Calculated properties

## hexagonal lanthanum sesquioxide (space group P-3m1, trigonal), +2.4% [0001]/[11-20] shear strain
DD-PBE0 results
theoretical band gap: 5.7 eV
experiment: unstrained La2O3 (P-3m1): band gap = 5.5 eV (optical edge)

## PdRhLaCa (space group C2, monoclinic)
HISS results
theoretical band gap: 0.0 eV

## ordered Hf0.25Zr0.75B (space group Cm, monoclinic)
HSEsol results
theoretical band gap: 0.0 eV

## Cd2YSbO6 (space group R3, rhombohedral), +1.5% [0001]/[11-20] shear strain
ωB97X results
theoretical band gap: 8.5 eV